Computed values

Task: estimate the GFN1-xTB (tight binding) result for In2PAs [Ama2, no. 40].
Answer: V/N 27 Å³/atom

Q: What does GGA-PBE give for KNaF2 [R-3m, no. 166]?
A: The V/N is 16 Å³/atom.

Task: estimate the MACE-MPA-0 (machine-learned potential) result for IrCo2 [P-3m1, no. 164] (external pressure of 5 GPa) (remark: not the ground state).
Answer: V/N 12 Å³/atom

Task: estimate the GGA-PBE result for InAl2N3 [Cm].
Answer: V/N 12 Å³/atom

Experiment gives unstrained ZrNCl (R-3m) a volume of 17.29 Å³/atom (diffraction).
Q: What does PET-OMat-S+D3(BJ) (machine-learned potential) give for beta-ZrNCl (-1.5% (0001) biaxial strain)?
A: The V/N is 17 Å³/atom.

Q: What does r²SCAN give for HfTiN2 [C2/m]?
A: The V/N is 11 Å³/atom.

Task: estimate the PET-OMat-S (machine-learned potential) result for FeTe [P63/mmc, no. 194].
Answer: V/N 21 Å³/atom

Q: What does DFT-LDA give for SbTaS4 [Cm] (at 3 GPa)?
A: The V/N is 19 Å³/atom.

Task: estimate the PET-MAD-S 1.6 (machine-learned potential) result for GaAlNBi [Pmm2, no. 25].
Answer: V/N 19 Å³/atom

As measured, GaAs (F-43m) has a volume of 22.59 Å³/atom (diffraction).
Task: estimate the PBE+D3(BJ) result for 2H-GaAs.
Answer: V/N 23 Å³/atom

Q: What does GGA-PBEsol give for SnGeSi10 [Cm] (-1.2% biaxial strain in the (001) plane)?
A: The V/N is 21 Å³/atom.

When Na (Im-3m) is measured, the volume is 37.71 Å³/atom (5 K, diffraction).
Q: What does PET-OMat-S (machine-learned potential) give for Na [Im-3m, no. 229]?
A: The V/N is 37 Å³/atom.

Experiment gives PrBi2O4I (P4/mmm) a volume of 18.94 Å³/atom (diffraction).
Q: What does MACE-MPA-0 (machine-learned potential) give for PrBi2O4I [P4/mmm, no. 123]?
A: The V/N is 20 Å³/atom.

Q: What does GGA-PBE give for Lu2PN [P4/mmm, no. 123]?
A: The V/N is 18 Å³/atom.

Q: What does PET-OMat-S+D3(BJ) (machine-learned potential) give for ScInN2 [P4/mmm] (+1.5% uniaxial strain along [001])?
A: The V/N is 12 Å³/atom.

As measured, unstrained TiO2 (P42/mnm) has a volume of 10.41 Å³/atom (diffraction).
Task: estimate the Buckingham (force field) result for TiO2 [P6222] (+2% biaxial strain in the (10-10) plane).
Answer: V/N 22 Å³/atom

As measured, Li2AuSn (F-43m) has a volume of 16.68 Å³/atom (diffraction).
Q: What does GGA-PBEsol give for Li2AuSn [F-43m, no. 216]?
A: The V/N is 17 Å³/atom.

Q: What does BLYP give for Li2YTe2F [Cmmm]?
A: The V/N is 28 Å³/atom.

Task: estimate the WC result for Hg3Zn3SeTe5 [P3m1, no. 156].
Answer: V/N 30 Å³/atom

In the lab, unstrained Te (P3121) shows a volume of 33.94 Å³/atom (diffraction).
Task: estimate the rev-vdW-DF2 result for trigonal Te [P3221, no. 154] (-1.6% (0001) biaxial strain).
Answer: V/N 33 Å³/atom

Q: What does GGA-PBEsol give for Li2CdZnF6 [R3, no. 146] (under uniaxial strain of +1.6% in the [11-20] direction)?
A: The V/N is 11 Å³/atom.

Q: What does GFN1-xTB (tight binding) give for Ga5Al2P2As5 [R3m, no. 160]?
A: The V/N is 23 Å³/atom.

Q: What does PET-OMAD-S (machine-learned potential) give for Cd3SeTe2 [P-3m1, no. 164]?
A: The V/N is 25 Å³/atom.

Experimentally, TiN (Fm-3m) at ambient pressure has a volume of 9.49 Å³/atom (diffraction).
Q: What does GGA-PBEsol give for rocksalt TiN [Fm-3m, no. 225] (external pressure of 12 GPa)?
A: The V/N is 9 Å³/atom.

Q: What does AM05 give for Ta4Co7Cu [C2/m] (-0.5% biaxial strain in the (100) plane)?
A: The V/N is 12 Å³/atom.

When unstrained PdSi (Pnma) is measured, the volume is 14.65 Å³/atom (diffraction).
Task: estimate the GGA-PBE result for orthorhombic PdSi (+1.6% (010) biaxial strain).
Answer: V/N 15 Å³/atom

Task: estimate the PBEsol+D3(BJ) result for BiSbSeTe2 [R3m] (+3.6% biaxial strain in the (0001) plane).
Answer: V/N 31 Å³/atom

Task: estimate the PBE+D3(BJ) result for SnPt2S6 [P-31m, no. 162].
Answer: V/N 20 Å³/atom

Experiment gives Sn6SiO8 (P63mc) a volume of 18.77 Å³/atom (diffraction).
Task: estimate the GGA-PBEsol result for Sn6SiO8 [P63mc, no. 186].
Answer: V/N 18 Å³/atom

Task: estimate the GGA-PBEsol result for Na2HPO4 [P21, no. 4] (under uniaxial strain of -0.5% in the [010] direction).
Answer: V/N 11 Å³/atom

Q: What does GGA-PBE give for La2NP [R-3m] (-1.5% biaxial strain in the (0001) plane)?
A: The V/N is 22 Å³/atom.

When unstrained SiO2 (P212121) is measured, the volume is 15.57 Å³/atom (diffraction).
Task: estimate the non-SCC DFTB (tight binding) result for SiO2 [P212121, no. 19] (-0.75% (100) biaxial strain).
Answer: V/N 13 Å³/atom